Simulation summary

Compound  Symmetry  Case  Theory  Remark  Result  lab value
1T-SnSe2  No. 164  -  r2SCAN+D3(BJ)  doubtful  c-axis κ_lat at 300 K 1.466 W/mK  thermal conductivity = 0.9 W/(m K) (single crystal, along c, 300 K, laser flash)
SnSi3CGe3  Pm  -  PBEsol  -  ΔE_f 0.32 eV per atom  -
YO2  No. 12  -  PBEsol  -  lowest zone-center optical phonon frequency (negative if imaginary) 138.0 1/cm; mean phonon thermal conductivity κ_ph at a temperature of 300 K 17.00 W/mK; average lattice thermal conductivity of the isotopically pure crystal at 300 K 17.00 W/mK  -
BaCa2Pb3S6  No. 12  -  PBEsol  -  volume per atom 25.7 Å³/atom  -
InGa5Sb6  No. 156  -  PBEsol  -  ΔE_f -0.10 eV per atom  -
ZrCoCuZn  No. 216  -  PBEsol  without LO-TO splitting  highest-frequency Γ mode without LO–TO splitting 229 1/cm  -
Ir4GeSi  P4/mmm  -  r2SCAN+rVV10  -  ΔE_f -0.26 eV per atom  -
La5Ag  No. 123  (110) biaxial strain, ε = +3%  vdW-DF-cx  -  volume per atom 32.2 Å³/atom  -
2H-BaNiO3  No. 194  (10-10) biaxial strain, ε = +1.5%  r2SCAN  -  lattice constant c 4.851 Å; density 6.008 g cm⁻³; ⟨d_NN⟩ 2.062 Å; minimum first-shell coordination distance d_min of Ba 2.811 Å; longest Ba bond length in the first coordination shell 3.057 Å; relative change in the (10-10) interplanar spacing -0.870 %  unstrained BaNiO3 (two-layer hexagonal, P63/mmc): c = 4.83 Å
Ge3BiGaTe6  No. 160  -  LDA  -  density of states within about 0.4 eV of the Fermi energy 0.331 states/eV per atom  -
PdSb2  No. 225  -  SevenNet-l3i5 (machine-learned potential)  -  lowest zone-center optical phonon frequency (negative if imaginary) 27.74 1/cm  -
MnFeZn4  No. 123  -  vdW-DF  -  net magnetization 0.89 μ_B/atom  -
TiCu5  Cmmm  on the lattice of TiPt5  r2SCAN+rVV10  -  density of states within about 0.2 eV of the Fermi energy 0.799 states/eV per atom  -
Rb4SiCN4  No. 12  -  r2SCAN  -  static ε_r 7.7  -
ordered In0.5Al0.5BP2  No. 6  -  PBEsol  -  calculated energy band gap 0.00 eV  -
NaLaAuAs  No. 216  -  PET-OMat-S (machine-learned potential)  without LO-TO splitting  highest-frequency Γ mode without LO–TO splitting 164 1/cm  -
BaPtP2  P2/m  -  r2SCAN  -  average P-site bond length (3 nearest neighbors) 2.354 Å  -
SiSeS  No. 10  -  HSE12s  doubtful: it includes the strain energy of another functional's geometry  alloy formation enthalpy from the P-3m1 parent compounds SiS2 and SiSe2 15.83 meV atom⁻¹  -
Fr2CsH3  I4/mmm  -  LDA+SOC  -  electron effective mass m* 0.35 m_0  -
ordered AlAs0.75Sb0.25  No. 25  -  GFN1-xTB (tight binding)  -  lowest zone-center optical phonon frequency (negative if imaginary) -29.06 1/cm  -
TaRu5  Cmmm  -  PET-OMat-S (machine-learned potential)  -  lowest zone-center optical phonon frequency (negative if imaginary) 90.42 1/cm  -
Mg4YSc3Ir2  No. 38  -  PBEsol  -  calculated energy band gap 0.00 eV  -
CsKO2Cl  Cm  -  r2SCAN  -  ω_max(Γ) of the simulation cell 1199 1/cm  -
BaAl2SiSe6  No. 1  under biaxial strain of +2.4% in the (010) plane, other dimensions fixed  PBEsol  without LO-TO splitting  highest-frequency Γ mode without LO–TO splitting 426 1/cm  -
In4Ni4BiSb3  No. 215  -  LDA  -  lowest zone-center optical phonon frequency (negative if imaginary) 60.73 1/cm  -
ordered Al0.75In0.25Se  No. 221  +1.6% strain along [110], no Poisson relaxation  PET-MAD-S 1.6 (machine-learned potential)  -  lowest zone-center optical phonon frequency (negative if imaginary) 49.57 1/cm  -
Al2GaN2As  No. 156  -  r2SCAN  -  density of states within about 0.2 eV of the Fermi energy 0.149 states/eV per atom  -
KHO  No. 4  -  r2SCAN  -  static ε_r 7.7  -
LaPt4Ag  No. 187  -  PET-MAD-S 1.6 (machine-learned potential)  -  volume per atom 19.0 Å³/atom  -
V5Au  No. 65  -  PBEsol  -  θ_D from the mean sound velocity 406.4 K  -
Mg3NSb  No. 221  at the lattice parameters of Mg3NBi  HSE06  -  calculated energy band gap 1.32 eV  Mg3NSb (Pm-3m): smallest direct gap = 1.3 eV (film, 295 K, optical absorption onset)
BaSr2ZrAl2O9  No. 164  (0001) biaxial strain, ε = +0.5%  r2SCAN+SOC  -  density of states within about 0.4 eV of the Fermi energy 0.619 states/eV per atom; energy relative to the unstrained structure 0.595 meV atom⁻¹; average of the two in-plane principal stresses (tension taken as positive) 1.520 GPa  -